DFT results

Formula & Space group & System & Method & Remark & Result & experiment \\
\hline
MgZnTe2 & Pmc21 & -2.4% biaxial strain in the (100) plane & vdW-DF-C09 & - & E$_{strain}$ 7.189 meV per atom; mean in-plane stress σ$_∥$ (positive = tensile) -1.443 GPa & - \\
tetragonal Ta$_8$CoSi$_3$ & P422 & - & HSE & - & atomic volume 16 A^3/atom & - \\
Mg2CdZnTe4 & Pmm2 & - & HSE & - & average distance from Mg to its 4 nearest neighbors 2.791 Å & - \\
CaCsSCl & R3m & on the lattice of CaTlSCl & DD-PBE0 & - & calculated VBM–CBM gap 5.0 eV & - \\
rhombohedral BaRh$_2$Sn & R$\bar{3}$m & -0.75% uniaxial strain along [0001] & HSE12s & - & atomic volume 24 A^3/atom & - \\
orthorhombic Cu$_2$HgGeSe$_2$Te$_2$ & Fmm2 & - & HSE & doubtful & calculated direct gap E$_g$,dir 0.370 eV & - \\
tetragonal Mg$_2$ZnSeTe$_2$ & I$\bar{4}$m2 & - & TASK & - & calculated direct gap E$_g$,dir 3.148 eV & - \\
cubic perovskite strontium ferrate(IV) & - & +1.5% uniaxial strain along [001] & r2SCAN+rVV10 & - & magnetic moment 0.8 Bohr magnetons per atom & unstrained SrFeO3 (Pm-3m): saturation moment per atom 0.7 μB (in a saturating field, 4 K, pulsed-field magnetization along [111]) \\
monoclinic BaSr$_2$NiO$_4$ & C2/c & - & SOGGA11 & - & highest spin moment of any atom 1.282 μB & - \\
triclinic ordered AuInTe$_{1.5}$Se$_{0.5}$ & P1 & - & LDA & doubtful: it includes the strain energy of another functional's geometry & formation energy from the elements -0.1 eV/atom & - \\
cubic PdGaAl & F$\bar{4}$3m & - & LDA & - & electronic DOS in a window of about ±0.2 eV centered on the Fermi energy 0.368 states/eV per atom; average v$_F$ 11.02 10⁵ m/s & - \\
tetragonal HfTe & I4$_1$md & - & PET-OMat-S (machine-learned potential) & - & ΔE relative to P$\bar{6}$m2 30.34 meV per atom & - \\